PBEsol predicts that a neutral Cu vacancy in Sr3Sc2Cu2O5S2 [I4/mmm] (28-atom cell) has a mean outward relaxation of the nearest neighbours around the defect of 0.017 angstrom and a maximum host-atom displacement of 0.295 angstrom. PBEsol gives thortveitite-type In2Ge2O7 a lattice parameter a of 6.646 angstrom, a b of 8.847 angstrom and a c-axis lattice parameter of 4.956 angstrom. As measured, In2Ge2O7 (C2/m) has a = 6.647, b = 8.773, c = 4.918 Å (300 K, X-ray diffraction, on the paper's own axes). r2SCAN gives a Te substitutional on S (TeS) in ordered SnSe0.5S1.5 [No. 166] (on 1 of 12 sublattice sites) (remark: doubtful: it includes the strain energy of another functional's geometry) a ΔE_sub of 0.81 eV. PBE predicts that YAuSn [No. 186] has an enthalpy of formation of -0.84 eV/atom.